* SrNi2P2 in P4/nmm, no. 129: hybrid DFT (HSE06) theoretical band gap 0.0 eV [measured: SrNi2P2 (Immm): band gap = 0 eV (a metal, no gap)]
* Ca3Pd4Ga2 in C2/m, no. 12: DFT (r2SCAN) theoretical band gap 0.0 eV
* Cs2CeNp3O12 in R-3m, no. 166: hybrid DFT (HSE06) theoretical band gap 3.4 eV
* SrOs2P2 in I4/mmm, no. 139: hybrid DFT (HSE06) theoretical band gap 0.0 eV
* K3LiZr3S8 in R-3m, no. 166: hybrid DFT (HSE06) theoretical band gap 1.8 eV
* C12H14N2O3 in P-1, no. 2: hybrid DFT (HSE06) theoretical band gap 2.7 eV
* La2ScAu3Ga4 in P-4m2, no. 115: DFT (r2SCAN) theoretical band gap 0.0 eV
* Ba6Fe25S27 in P-4m2, no. 115: hybrid DFT (HSE06) theoretical band gap 0.9 eV
* Cu2InSeS2 in Cc, no. 9: hybrid DFT (HSE06) theoretical band gap 0.0 eV
* MgCoP4O12 in C2/c, no. 15: hybrid DFT (HSE06) theoretical band gap 5.0 eV
* CuMg6MnO8 in P4/mmm, no. 123: hybrid DFT (HSE06) theoretical band gap 0.0 eV
* Zr5Cr in C2/m, no. 12: DFT (r2SCAN) theoretical band gap 0.0 eV
* LaPd3O4 in Pm-3n, no. 223: DFT (r2SCAN) theoretical band gap 0.0 eV
* Ag3AsS4 in Pmn21, no. 31: hybrid DFT (HSE06) theoretical band gap 1.6 eV
* Rb3BAsP in Cc, no. 9: r2SCAN+rVV10 theoretical band gap 1.9 eV
* RaLaNiRuO6 in I-4: r2SCAN+U theoretical band gap 1.3 eV
* La2Cu2O5 in P-1, no. 2: hybrid DFT (HSE06) theoretical band gap 2.6 eV
* BaCF in C2/m, no. 12: hybrid DFT (HSE06) theoretical band gap 4.6 eV
* Li4Mn3NbS8 in R-3m, no. 166: hybrid DFT (HSE06) theoretical band gap 0.0 eV
* Cs2Pb2BrCl5 in Amm2, no. 38: hybrid DFT (HSE06) theoretical band gap 2.9 eV
* SrTi4O8 in C2/m, no. 12: r2SCAN+U theoretical band gap 0.7 eV
* Ba6Pt2Zn in P-31m, no. 162: DFT (r2SCAN) theoretical band gap 0.0 eV
* CoRuF6 in P1, no. 1: hybrid DFT (HSE06) theoretical band gap 2.5 eV
* GdIn in Pmmm, no. 47: DFT (r2SCAN) theoretical band gap 0.0 eV
* LaZrPd2 in P4/mmm, no. 123: DFT (r2SCAN) theoretical band gap 0.0 eV
* SnTaV3O12 in R3c, no. 161: hybrid DFT (HSE06) theoretical band gap 4.0 eV
* CaFeO(AsO4) in P212121, no. 19: hybrid DFT (HSE06) theoretical band gap 3.4 eV
* Y2Ir3CuGe4 in P-4m2: hybrid DFT (HSE06) theoretical band gap 0.0 eV
* KTiTaO5 in Pnma, no. 62: DFT (r2SCAN) theoretical band gap 3.6 eV
* BaNi2S4 in P21/m, no. 11: hybrid DFT (HSE06) theoretical band gap 2.0 eV
* Na2CeNpTe4 in P2/m: hybrid DFT (HSE06) theoretical band gap 1.5 eV
* C10H8F3NO in P-1, no. 2: hybrid DFT (HSE06) theoretical band gap 4.0 eV